Computed values

Task: estimate the DFT (LDA) result for W<sub>3</sub>TaS<sub>2</sub>Se<sub>6</sub> [Pm, No. 6].
Answer: theoretical band gap 0.00 eV

Q: What does HSE03 give for antiperovskite Ti<sub>3</sub>AlN (+1.5% biaxial strain in the (001) plane)?
A: The theoretical band gap is 0.00 eV.

Task: estimate the GW (G₀W₀@LDA) result for wurtzite aluminium phosphide [P6<sub>3</sub>mc, No. 186].
Answer: theoretical band gap 2.78 eV
In the lab, AlP (zincblende, F-43m) shows a band gap of 2.41 eV (298 K, indirect).

Q: What does GW (G₀W₀@PBE) give for SnGeSeTe [Pm]?
A: The theoretical band gap is 0.47 eV.

Q: What does GW (G₀W₀@PBE) give for B1 lead sulphide?
A: The theoretical band gap is 0.81 eV.
Experiment gives it a band gap of 0.41 eV (powder, diffuse reflectance).

Task: estimate the DFT (LDA) result for a sheet of MgMnBr4.
Answer: theoretical band gap 1.17 eV

Q: What does DFT (r2SCAN) give for hexagonal LiZnSb [P63mc] (at 3 GPa)?
A: The theoretical band gap is 0.78 eV.

Task: estimate the DFT-PBEsol result for Cs2SnGeCl6 [P4/mmm].
Answer: theoretical band gap 0.21 eV

Task: estimate the WC result for 4H-silicon carbide (started as P63mc).
Answer: theoretical band gap 2.15 eV
As measured, SiC (P63mc) has a band gap of 3.3 eV (4H, indirect).

Task: estimate the PW91 result for a sheet of BN.
Answer: theoretical band gap 4.69 eV

Q: What does DFT-PBEsol give for a freestanding sheet of CdGeI<sub>6</sub> (+0.8% biaxial strain in its plane)?
A: The theoretical band gap is 0.44 eV.

Q: What does DFT (LDA) give for SiGe [P3m1, No. 156] (+2.4% uniaxial strain along [11-20]) (remark: doubtful: the gap is so narrow that the bands may be crossed or inverted)?
A: The theoretical band gap is 0.11 eV.
Experimentally, Si0.5Ge0.5 (alloy, amorphous) has an optical gap of 1.43 eV (film, hydrogenated a-Si,Ge:H, about 50 at.% Ge, magnetron sputtered, Tauc plot).

Task: estimate the HSE06@PBE result for Cd<sub>4</sub>SeTe<sub>3</sub> [Pmm2, No. 25].
Answer: theoretical band gap 1.20 eV

Q: What does PBEsol+SOC give for TaNbP<sub>2</sub> [P-6m2, No. 187] (+0.75% biaxial strain in the (0001) plane)?
A: The theoretical band gap is 0.00 eV.

Task: estimate the DFT-PBEsol result for IGZO [R3m, No. 160] (+1% biaxial strain in the (0001) plane).
Answer: theoretical band gap 1.14 eV
In experiments on unstrained InGaZnO4 (phase not stated), the band gap is 3.4 eV.

Task: estimate the PBEsol0 result for YIn<sub>2</sub>N<sub>3</sub> [P-3m1, No. 164].
Answer: theoretical band gap 2.38 eV